Formula & Symmetry & Case & experiment & Functional & Remark & Result \\
\hline
hexagonal zinc monosulfide & - & - & band gap = 3.91 eV (2H, 2 K, gap at Gamma) & HISS & - & calculated widest gap near the Fermi level 3.991 eV; calculated gap between filled and empty levels 3.991 eV \\
Cd$_{2}$HgZn$_{2}$Te$_{5}$ & Cm, monoclinic & neutral Cd monovacancy (site 2 of 2), 30 atoms per supercell, pure elements as reference & - & r2SCAN & doubtful & defect formation energy 2.37 eV \\
ordered PtSe$_{1.6}$Te$_{0.4}$ & P3m1, trigonal & P incorporated on the Se sublattice (site 2 of 8), sublattice concentration 1/32 & - & r2SCAN & - & density of states within about 0.4 eV of the Fermi level 0.265 states/eV per atom \\
VIr3 & P63/mmc & (10-10) surface, 9.4 Å film & - & HSE06 & - & density of states within about 0.2 eV of the Fermi level 0.460 states/eV per atom \\
M-yttrium orthotantalate & C2/c, monoclinic & - & formation enthalpy = -2067 kJ/mol (powder, 298 K, oxide melt solution calorimetry) & HSE06 & - & energy of formation -3.44 eV per atom \\
VSnS4 & Pmn21 & sheet, 2 layers & - & HSE06+D3(BJ) & - & largest spin moment on one atom 1.219 μB \\
BeGaAlSe$_{4}$ & I$\bar{4}$, tetragonal & neutral Be monovacancy, 56 atoms per supercell, pure elements as reference & - & r2SCAN+D4 & doubtful: it includes the strain energy of another functional's geometry & defect formation energy 3.36 eV \\
PtCu$_{2}$ & P$\bar{3}$m1, trigonal & (11$\bar{2}$0) surface, 8.0 Å thick layer & - & PBEsol & - & work function 4.84 eV \\
Mg$_{2}$Pt$_{6}$B & Fm$\bar{3}$m, cubic & Ag incorporated on the Mg sublattice, sublattice concentration 1/8 & - & optPBE-vdW & doubtful: it includes the strain energy of another functional's geometry & substitution energy 2.56 eV \\
HfZr$_{2}$Ti$_{2}$N$_{5}$ & Immm, orthorhombic & neutral Zr monovacancy, supercell size: 50 atoms & - & PBEsol & - & density of states within about 0.4 eV of the Fermi level 0.359 states/eV per atom \\
Pt2NiAgAl6 & P3m1 & (11-20) surface, 6.3 Å film & - & HSE06 & doubtful: it includes the strain energy of another functional's geometry & surface energy 1.45 J/m² \\
PuCoC$_{2}$ & Amm2, orthorhombic & - & - & rVV10 & - & net moment 1.22 μB per atom \\